Computed values

[PBEsol] CuGePTe (R3m, No. 160): density of states within about 0.2 eV of the Fermi energy = 0.326 states/eV per atom, Fermi-surface average of vF = 4.406 10⁵ m/s, polycrystalline shear modulus in the Voigt-Reuss-Hill approximation = 14.66 GPa, Young's modulus (Voigt–Reuss–Hill average) = 41.03 GPa, elastic stiffness c11 = 80.96 GPa, elastic stiffness c12 = 69.84 GPa
[M06] Zn4RbP3 (R-3m, No. 166): computed band gap Eg = 1.75 eV
[HSE03] Ni4PtZr (F-43m, No. 216), at 5 GPa (remark: without LO-TO splitting): highest-frequency Γ mode without LO–TO splitting = 389 cm^-1
[PBEsol] Cu2Si (Cmcm): ν (Hill average) = 0.306, speed of sound (longitudinal, polycrystalline) = 5.876 km s⁻¹, transverse acoustic velocity vT in polycrystalline form = 3.105 km s⁻¹, θD^el = 453.7 K
[PBEsol] CdAl4Sb4Se (R3m): formation energy per atom = -0.22 eV/atom
[TM] cadmium gallium selenide (P-42m, No. 111): volume per atom = 25.4 Å³/atom; vs measured: CdGa2Se4 (I-4): volume 25.28 Å³/atom (diffraction)
[PET-MAD-S 1.6 (machine-learned potential)] Na3ClF2 (P-3m1): polycrystalline shear modulus in the Voigt-Reuss-Hill approximation = 24.82 GPa, Young's modulus (Voigt–Reuss–Hill average) = 61.93 GPa, elastic stiffness c11 = 72.25 GPa, elastic stiffness c12 = 25.57 GPa, elastic stiffness c13 = 27.18 GPa, elastic stiffness c33 = 63.68 GPa
[r2SCAN] HfBaSb2 (R-3m, No. 166): density of states within about 0.2 eV of the Fermi energy = 0.175 states/eV per atom, Fermi-surface average of vF = 5.577 10⁵ m/s
[r2SCAN] ScLu3Zr2 (P-62m): volume per atom = 26.1 Å³/atom
[PBEsol] GaAgTi6 (P-6m2, No. 187) (remark: doubtful: the average over energy may be far from the value at the Fermi level itself, and can even change the other way): density of states within about 0.2 eV of the Fermi energy = 1.456 states/eV per atom
[PBEsol] Al2PtCu (Pmmm, No. 47): volume per atom = 13.7 Å³/atom
[PBEsol] Hg4PbTe5 (Imm2, No. 44): CBM effective mass = 0.17 m_0
[HSE06] In4Ga2P3As3 (P3m1): minimum optical phonon frequency ω_min at the Γ point (imaginary modes negative) = 34.02 cm^-1
[r²SCAN+D3(BJ)] ZrSn2S6 (C2/m): formation energy per atom = -0.98 eV/atom
[SevenNet-l3i5 (machine-learned potential)] Al3AgCu2S6 (C2, No. 5): polycrystalline shear modulus in the Voigt-Reuss-Hill approximation = 26.08 GPa, Young's modulus (Voigt–Reuss–Hill average) = 70.17 GPa, highest phonon frequency at q = 0 for the cell used in the calculation = 427.9 cm^-1, ΔE_mix vs. P-4m2 CuAlS2 and P-4m2 AgAlS2 = 13.18 meV per atom, ν (Hill average) = 0.345, speed of sound (longitudinal, polycrystalline) = 5.551 km s⁻¹
[HSE06] BePbPAs (I212121): computed band gap Eg = 0.43 eV
[BLYP] barium pernitride (C2/c, No. 15): volume per atom = 19.8 Å³/atom; vs measured: volume 18.39 Å³/atom (295 K, diffraction)
[PET-OMAD-S+D3(BJ) (machine-learned potential)] Al5In2Sb4As3 (R3m, No. 160), at 2 GPa: volume per atom = 26.2 Å³/atom
[r2SCAN] Sr2SbBr (R-3m, No. 166) (remark: without LO-TO splitting): highest-frequency Γ mode without LO–TO splitting = 139 cm^-1
[optPBE-vdW] tin telluride (R-3m, No. 166), +1.5% biaxial strain in the (0001) plane, other dimensions held: energy relative to the unstrained structure = 3.643 meV per atom, direction-averaged in-plane stress σip (positive for tension) = 1.056 GPa
[PBEsol+SOC] LiNaSe (F-43m, No. 216): orientationally averaged effective hole mass (harmonic average) = 0.647 m_0
[PET-MAD-S 1.6 (machine-learned potential)] La3YTe4F4 (P2/m): θD^el = 181.0 K
[PET-OMat-S (machine-learned potential)] Ga4Al2Sb3As3 (P-4m2): minimum optical phonon frequency ω_min at the Γ point (imaginary modes negative) = 42.99 cm^-1
[MACE-MPA-0 (machine-learned potential)] Pb5Si3 (Amm2, No. 38): highest phonon frequency at q = 0 for the cell used in the calculation = 385.8 cm^-1